DFT results

[PBEsol] ordered Hf₀.₅Zr₀.₅O₂ (P-4m2), neutral Cu interstitial, 24-atom supercell, referenced to the pure elements: formation energy = 5.73 eV
[LDA] Si₂CGe (P3m1), (11-20)-oriented surface, t_film = 6.8 Å: ionization energy = 4.65 eV
[r2SCAN] CuSrOS (Pm): density of states within about 0.4 eV of the Fermi level = 0.304 states/eV per atom
[PBEsol] PbRuO4 (P-421m): lattice constant a = 4.727 Å, lattice constant c = 6.646 Å, density = 8.324 g/cm³, mean distance to the nearest neighbour = 1.968 Å, shortest distance between two atoms = 1.928 Å
[WC] TiZrHfSe₆, Bi atom occupying a Ti lattice site in a sheet, substitution level 1/4: work function = 5.69 eV
[PBE+D3(BJ)] ordered AlSe₀.₈₇₅S₀.₁₂₅ (P3m1), As atom occupying a Se lattice site (site 4 of 7), substitution level 1/28: calculated widest gap near the Fermi level = 0.707 eV, calculated gap between filled and empty levels = 0.050 eV
[PBEsol] AlIn₅N₄As₂ (Cm), Zn atom occupying an In lattice site (next to 4 N), substitution level 1/15: lattice constant a = 6.519 Å, lattice constant b = 11.00 Å, lattice constant c = 6.463 Å, mean distance from the doped site to its 4 nearest neighbours = 2.345 Å, change in volume per atom = 0.255 %
[HSE03] WS₂ (P6₃/mmc), 2D sheet, 1 monolayer: calculated smallest direct gap = 2.259 eV; vs experiment: WS2 (P63/mmc): smallest direct gap 1.97 eV (roughly, as the A exciton's energy, at an unstated temperature, by spectroscopic ellipsometry, on exfoliated multilayer flakes)
[LDA] Ta3Nb2C5 (R-3m): density of states within about 0.4 eV of the Fermi level = 0.332 states/eV per atom
[r2SCAN] KCs₂TeH (P4/mmm): calculated band gap = 2.01 eV
[RPBE] InAlS3 (R32), Ge substituting for Al, 1 in 6: substitution energy = 2.50 eV
[LDA] gamma-Ni, (311)-oriented surface, t_film = 14.5 Å: surface energy = 2.95 J/m2; vs experiment: Ni (Fm-3m): mean surface energy 2.28 J/m² (solid-vapor surface)